Calculated properties

CoP in Pnma / PBEsol, at 300 K with vibrations, on the crystal relaxed again in that / mean atomic volume: 11.2 Å³ per atom [measured: volume = 11.66 Å³/atom (diffraction)]
trirutile NiTa2O6 / vdW-DF-cx / mean atomic volume: 11.2 Å³ per atom [measured: volume = 11.33 Å³/atom (diffraction)]
Ba2GaSe4 in P21/c / revPBE+D3 / mean atomic volume: 29.7 Å³ per atom
delafossite CuFeO2 in R-3m / B3LYP / mean atomic volume: 11.8 Å³ per atom [measured: volume = 11.41 Å³/atom (diffraction)]